First-principles data

| Formula | Space group | System | Theory | Remark | Result | observed |
|---|---|---|---|---|---|---|
| Er2Mn17Fe4 | I4/mmm | - | PBE | - | volume 13.1 Å³ per atom | - |
| tetragonal NbTi3ZrN5 | #107 | - | LDA | doubtful: it includes the strain energy of another functional's geometry | formation enthalpy -1.98 eV/atom | - |
| monoclinic GeSi3O8 | #12 | - | PBEsol | - | total (electronic + ionic) dielectric constant 11.9 | - |
| orthorhombic SiC (silicon carbide) | #25 | under biaxial strain of +2.4% in the (010) plane | PBEsol | - | density of states within about 0.2 eV of the Fermi energy 0.147 states/eV per atom | - |
| monoclinic Ru2GeSi | #4 | uniaxially strained by +0.75% along [010] | PBE | - | strain energy E_s 0.379 meV per atom; longitudinal stress in uniaxial tension (+) or compression (−) 1.145 GPa | - |
| β-magnesium diphosphate | #12 | - | MACE-MPA-0+D3(BJ) (machine-learned potential) | - | volume 10.7 Å³ per atom | volume 10.69 Å³/atom (diffraction) |
| tetragonal IrRuGeSi | #99 | - | MACE-MPA-0 (machine-learned potential) | - | volume 13.6 Å³ per atom | - |
| cubic TiCo | #221 | - | PBEsol | doubtful | Hill shear modulus 58.77 GPa; Young's modulus (Voigt–Reuss–Hill average) 158.8 GPa; elastic stiffness coefficient c11 242.4 GPa | shear modulus 54 GPa, Young's modulus 143 GPa, C11 203 GPa (rectangular parallelepiped resonance) |
| GaN (gallium(III) nitride) | - | +1.5% biaxial strain parallel to (0001), zero out-of-plane strain | Tersoff (force field) | - | frequency of the lowest Γ-point optical mode (negative values denote imaginary frequencies) 153.2 cm⁻¹ | - |
| ZrPbPBr | - | sheet | SevenNet-l3i5 (machine-learned potential) | doubtful: it relaxed to a cell whose proportions differ from the given one's by over 8% | formation enthalpy -0.79 eV/atom | - |
| orthorhombic VO2 (vanadium dioxide) | #74 | - | PBE | - | maximum local spin moment 0.779 μ_B; total energy with respect to the I4/mmm structure -19.56 meV per atom | - |
| cubic Ru4LaP12 | #204 | under biaxial strain of -1% in the (001) plane | r2SCAN | - | density of states within about 0.4 eV of the Fermi energy 0.159 states/eV per atom | - |